DFT results

Task: estimate the PW91 result for cubic Laves phase YAl₂ (-0.5% biaxial strain in the (001) plane).
Answer: volume 20.2 Å³/atom

Task: estimate the DFT (r2SCAN) result for ordered HfTa₁.₅Nb₀.₅C₃ (Pm) (-2% biaxial strain in the (001) plane).
Answer: volume 11.2 Å³/atom

Q: What does SevenNet-l3i5 (machine-learned potential) give for Mn2P (P-62m)?
A: The volume is 11.6 Å³/atom.
Experimentally, it has a volume of 12.26 Å³/atom (diffraction).

Q: What does DFT-PBEsol give for Y₂O₃ (P4₂/nnm)?
A: The volume is 14.7 Å³/atom.
Experiment gives Y2O3 (Ia-3) a volume of 14.81 Å³/atom (diffraction).

Task: estimate the PET-MAD-S 1.6 (machine-learned potential) result for ordered In₀.₄Ga₀.₂Al₀.₄Sb (R3m) (-0.5% uniaxial strain along [1-100]).
Answer: volume 31.5 Å³/atom

Task: estimate the DFT-PBE result for Ca₇Ni₄Ge₁₃ (P4/m).
Answer: volume 19.5 Å³/atom

Task: estimate the PET-OMat-S (machine-learned potential) result for CeLaFe4 (F-43m).
Answer: volume 16.7 Å³/atom

Task: estimate the PBE+D3(BJ) result for SrBiCuS₃ (Cmcm).
Answer: volume 22.0 Å³/atom

Q: What does DFT (r2SCAN) give for rhombohedral Bi (R-3m)?
A: The volume is 36.7 Å³/atom.
In experiments on it, the volume is 35.38 Å³/atom (diffraction).

Task: estimate the DFT-PBEsol result for LaCu₂ (P6/mmm) (at 3 GPa).
Answer: volume 18.8 Å³/atom
Measurements on LaCu2 (P6/mmm) at ambient pressure find a volume of 20.76 Å³/atom (diffraction).

Task: estimate the SevenNet-l3i5 (machine-learned potential) result for ordered BaHf₀.₅Zr₀.₅O₃ (P4/mmm).
Answer: volume 15.1 Å³/atom

Task: estimate the SevenNet-0 (machine-learned potential) result for Au4InSb (F-43m) (at 4 GPa).
Answer: volume 20.5 Å³/atom

Q: What does DFT (r2SCAN) give for In2Ga (P-62m)?
A: The volume is 23.8 Å³/atom.

Task: estimate the DFT-PBEsol result for hexagonal-diamond Ge (P63/mmc) (+2.4% biaxial strain in the (0001) plane).
Answer: volume 23.9 Å³/atom
Experimentally, unstrained Ge (Fd-3m) has a volume of 22.64 Å³/atom (298 K, diffraction).

Q: What does DFT (LDA) give for ordered GeS₀.₅Se₀.₅ (R3̄m)?
A: The volume is 19.8 Å³/atom.

Task: estimate the optB88-vdW result for YAl₂Si₂ (P3̄m1) (at 8 GPa).
Answer: volume 18.5 Å³/atom
Measurements on YAl2Si2 (P-3m1) at ambient pressure find a volume of 20.06 Å³/atom (diffraction).

Task: estimate the DFT (LDA) result for Si₂GeO₆ (C222) (+1% biaxial strain in the (010) plane).
Answer: volume 14.6 Å³/atom

Task: estimate the DFT-PBE result for NaBiS₂ (R3̄m) (+1% uniaxial strain along [11-20]).
Answer: volume 24.6 Å³/atom

Task: estimate the EAM (force field) result for AgAu₂ (Cmcm).
Answer: volume 16.8 Å³/atom

Task: estimate the MACE-MPA-0 (machine-learned potential) result for TaHfN (P4/nmm).
Answer: volume 14.5 Å³/atom

Task: estimate the MACE-MPA-0 (machine-learned potential) result for Ga₂Sb₃N₄As (Imm2).
Answer: volume 18.3 Å³/atom

Q: What does MACE-MPA-0 (machine-learned potential) give for PdNiGe (P4/nmm) (+1.5% biaxial strain in the (001) plane)?
A: The volume is 14.2 Å³/atom.

Q: What does Stillinger-Weber (force field) give for ordered HgS₀.₆Se₀.₂Te₀.₂ (Imm2)?
A: The volume is 27.2 Å³/atom.

Q: What does TPSS give for GaAlO₃ (R3m)?
A: The volume is 10.9 Å³/atom.

Task: estimate the PBE+D3 result for CdZn3Te4 (P-43m).
Answer: volume 30.0 Å³/atom

Task: estimate the DFT (LDA) result for InBr (Cmcm) (+1% uniaxial strain along [100]).
Answer: volume 28.4 Å³/atom
In experiments on unstrained InBr (Cmcm), the volume is 32.67 Å³/atom (diffraction).

Task: estimate the DFT-PBEsol result for RhAl5 (Amm2) (+3% uniaxial strain along [010]).
Answer: volume 15.4 Å³/atom

Q: What does PET-OMat-S (machine-learned potential) give for Mn₂Ni₄InSb (R3̄m) (-0.5% biaxial strain in the (0001) plane)?
A: The volume is 13.7 Å³/atom.

Task: estimate the PET-OMat-S (machine-learned potential) result for LaPd2Si (R-3m).
Answer: volume 20.4 Å³/atom

Task: estimate the PET-OMAD-S (machine-learned potential) result for AlZn (P6̄m2).
Answer: volume 15.6 Å³/atom

Task: estimate the PET-OMat-S (machine-learned potential) result for Si5C4Ge (R3m) (at 8 GPa).
Answer: volume 11.8 Å³/atom

Task: estimate the DFT-PBEsol result for ordered Al₀.₂₅Ga₀.₇₅P (P4̄3m) (-1.2% biaxial strain in the (001) plane).
Answer: volume 19.9 Å³/atom